crystal & space group & system & method & remark & highest-frequency Γ mode without LO–TO splitting [cm⁻¹] & observed \\
\hline
InNaK₂I₄ & P2/m & +0.75% uniaxial strain along [010] & DFT (r2SCAN) & without LO-TO splitting & 131 & - \\
CdB₂GeO₆ & R-3 & - & DFT (LDA) & without LO-TO splitting & 1256 & - \\
Cu2HgTiSe4 & I-42m & - & DFT (r2SCAN) & without LO-TO splitting & 322 & - \\
Rb₄H₂ClBr & P2/m & at 6 GPa & DFT (r2SCAN) & without LO-TO splitting & 849 & - \\
AlMgBa & I4/mmm & +2% uniaxial strain along [110] & DFT-PBEsol & without LO-TO splitting & 291 & - \\
NiSrGe & P4/nmm & - & MACE-MPA-0 (machine-learned potential) & without LO-TO splitting & 195 & - \\
TaNb3AsBi3 & Pmm2 & -1.2% uniaxial strain along [010] & MACE-MPA-0 (machine-learned potential) & without LO-TO splitting & 201 & - \\
Sn7STe6 & R-3m & - & SevenNet-0 (machine-learned potential) & without LO-TO splitting & 179 & - \\
Li₂GeSe₃ & Imm2 & - & DFT (r2SCAN) & without LO-TO splitting & 363 & - \\
Ta2Nb2Ru & I4/mmm & - & MACE-MPA-0 (machine-learned potential) & without LO-TO splitting & 260 & - \\
Ag₄PtPd₄ & I4/mmm & - & DFT-PBEsol & without LO-TO splitting & 186 & - \\
rock-salt burnt lime & Fm-3m & -0.8% biaxial strain in the (111) plane & DFT (r2SCAN) & without LO-TO splitting & 293 & unstrained CaO (Fm-3m): highest zone-centre phonon = 311 cm⁻¹ \\
Zn₅MgTe₆ & P3m1 & +0.8% biaxial strain in the (10-10) plane & DFT-PBEsol & without LO-TO splitting & 282 & - \\
RhV & Cmmm & +3% biaxial strain in the (100) plane & SevenNet-0 (machine-learned potential) & without LO-TO splitting & 280 & - \\
CdCuAgSiTe₄ & I-4 & +2% biaxial strain in the (110) plane & hybrid DFT (HSE06) & without LO-TO splitting & 353 & - \\
In₆Ti & Fm-3m & - & MACE-MPA-0 (machine-learned potential) & without LO-TO splitting & 160 & - \\